r²SCAN predicts that Re3B4C in P-6m2 has a mean atomic volume of 9.3 A^3/atom.

HSE gives BaSrHfSnO6 in F-43m a mean atomic volume of 13.9 A^3/atom.

r²SCAN+rVV10 predicts that BeTi3N4 in R3m has a mean atomic volume of 9.1 A^3/atom.

r²SCANh predicts that Nb9O21(PO4) in C2 has a mean atomic volume of 13.3 A^3/atom. As measured, Nb9O21(PO4) (I-4) has a volume of 13.31 Å³/atom (diffraction).